Computed values

LuAu$_{2}$In$_{2}$ in #139, same cell size and shape as LaAu$_{2}$In$_{2}$ | GGA-PBEsol | D(E) averaged from about 0.2 eV below to about 0.2 eV above E$_{F}$: 0.469 states/eV per atom | direction-averaged Drude plasma frequency: 5.983 eV | in-plane Drude plasma frequency: 6.129 eV | unscreened plasma frequency along c: 5.679 eV | orientation-averaged ρλ product: 11.91 10⁻¹⁶ Ω m² | basal-plane resistivity scaling figure of merit (ρ$_{0λ}$): 11.27 10⁻¹⁶ Ω m²
BaZn$_{2}$SiGe in #44 | HSE | D(E) averaged from about 0.2 eV below to about 0.2 eV above E$_{F}$: 0.217 states/eV per atom
Co2FeSi in Fm-3m, -3.6% uniaxial strain along [001], other dimensions held | r²SCAN | D(E) averaged from about 0.2 eV below to about 0.2 eV above E$_{F}$: 0.235 states/eV per atom | mean Fermi velocity ⟨v$_{F}$⟩: 7.174 10⁵ m/s | spin polarization ratio near the Fermi energy: 18.63 % | largest local magnetic moment (spin contribution): 3.094 Bohr magnetons | strain energy: 16.61 meV per atom | σ$_{uniaxial}$ (tensile > 0): -13.90 GPa; vs expt.: unstrained Co2FeSi (L2_1 full Heusler, Fm-3m): ordered moment 2.6 μB (for Fe, 300 K, XMCD at L2)
LaSc$_{2}$AlN$_{4}$ in #47, same cell size and shape as YSc$_{2}$AlN$_{4}$ | rev-vdW-DF2 | D(E) averaged from about 0.2 eV below to about 0.2 eV above E$_{F}$: 0.153 states/eV per atom
Ti4ZrN4 in I4/m | WC | D(E) averaged from about 0.2 eV below to about 0.2 eV above E$_{F}$: 0.476 states/eV per atom
Ti3Nb3Ir2 in R32 | GGA-PBEsol (remark: doubtful: the average over energy may be far from the value at the Fermi level itself, and can even change the other way) | D(E) averaged from about 0.2 eV below to about 0.2 eV above E$_{F}$: 0.733 states/eV per atom
IrPt$_{2}$Al$_{2}$ in #164, at 10 GPa | WC | D(E) averaged from about 0.2 eV below to about 0.2 eV above E$_{F}$: 0.228 states/eV per atom
VRhCo$_{4}$ in #216 | GGA-PBEsol (remark: doubtful) | D(E) averaged from about 0.2 eV below to about 0.2 eV above E$_{F}$: 1.560 states/eV per atom | spin polarization ratio near the Fermi energy: -58.94 % | polycrystalline shear modulus in the Voigt-Reuss-Hill approximation: 95.86 GPa | isotropic Young's modulus in the Voigt–Reuss–Hill (VRH) scheme: 252.2 GPa | single-crystal elastic constant C11: 350.1 GPa | single-crystal elastic constant C12: 166.7 GPa
La$_{3}$Cd$_{2}$ in #139 | GGA-PBEsol | D(E) averaged from about 0.2 eV below to about 0.2 eV above E$_{F}$: 1.138 states/eV per atom
VPd2Pt in P4/mmm | LDA | D(E) averaged from about 0.2 eV below to about 0.2 eV above E$_{F}$: 1.076 states/eV per atom | mean Fermi velocity ⟨v$_{F}$⟩: 2.313 10⁵ m/s | spin polarization ratio near the Fermi energy: 83.97 % | largest local magnetic moment (spin contribution): 1.163 Bohr magnetons
ordered IrIn$_{0.5}$Al$_{0.5}$ in #123 | MS2 | D(E) averaged from about 0.2 eV below to about 0.2 eV above E$_{F}$: 0.327 states/eV per atom | mean Fermi velocity ⟨v$_{F}$⟩: 7.227 10⁵ m/s
HfAg$_{5}$ in #189 | HSE | D(E) averaged from about 0.2 eV below to about 0.2 eV above E$_{F}$: 0.539 states/eV per atom
YFeAl$_{2}$ in #63 | r²SCAN | D(E) averaged from about 0.2 eV below to about 0.2 eV above E$_{F}$: 0.560 states/eV per atom | spin polarization ratio near the Fermi energy: -35.28 % | largest local magnetic moment (spin contribution): 2.421 Bohr magnetons
W4Cu in I4/mmm | r2SCAN+SOC | D(E) averaged from about 0.2 eV below to about 0.2 eV above E$_{F}$: 0.795 states/eV per atom
Ru$_{2}$AgCu$_{3}$ in #38, at 3 GPa | GGA-PBEsol | D(E) averaged from about 0.2 eV below to about 0.2 eV above E$_{F}$: 1.192 states/eV per atom
SrCu$_{2}$Si in #194, same cell size and shape as CaCu$_{2}$Si | HSE | D(E) averaged from about 0.2 eV below to about 0.2 eV above E$_{F}$: 0.234 states/eV per atom
MgLaPd2Ge2 in P-3m1 | HSE | D(E) averaged from about 0.2 eV below to about 0.2 eV above E$_{F}$: 0.421 states/eV per atom
TaS in Cm | HSE | D(E) averaged from about 0.2 eV below to about 0.2 eV above E$_{F}$: 0.116 states/eV per atom
SrZn2P in I-4m2 | SCAN+rVV10 | D(E) averaged from about 0.2 eV below to about 0.2 eV above E$_{F}$: 0.319 states/eV per atom | mean Fermi velocity ⟨v$_{F}$⟩: 5.959 10⁵ m/s
ordered AuBr$_{1.5}$Cl$_{0.5}$ in #6, at 4 GPa | r2SCAN+D3(BJ) (remark: doubtful) | D(E) averaged from about 0.2 eV below to about 0.2 eV above E$_{F}$: 0.539 states/eV per atom
InAl$_{2}$P$_{3}$ in #71 | r2SCAN+rVV10 | D(E) averaged from about 0.2 eV below to about 0.2 eV above E$_{F}$: 0.392 states/eV per atom
Sr$_{3}$InO in #221, biaxial ε$_{∥}$ = +2%, (001) plane | rev-vdW-DF2 | D(E) averaged from about 0.2 eV below to about 0.2 eV above E$_{F}$: 0.901 states/eV per atom | strain energy: 2.026 meV per atom | average in-plane stress (tensile positive): 0.711 GPa
MgZrZnSn in Pmmm | GGA-PBEsol | D(E) averaged from about 0.2 eV below to about 0.2 eV above E$_{F}$: 0.357 states/eV per atom | mean Fermi velocity ⟨v$_{F}$⟩: 6.363 10⁵ m/s | polycrystalline shear modulus in the Voigt-Reuss-Hill approximation: 56.90 GPa | isotropic Young's modulus in the Voigt–Reuss–Hill (VRH) scheme: 140.2 GPa | direction-averaged Drude plasma frequency: 4.945 eV | orientation-averaged ρλ product: 15.99 10⁻¹⁶ Ω m²
ZrPdNiGe in #216 | mBEEF | D(E) averaged from about 0.2 eV below to about 0.2 eV above E$_{F}$: 0.461 states/eV per atom | mean Fermi velocity ⟨v$_{F}$⟩: 4.535 10⁵ m/s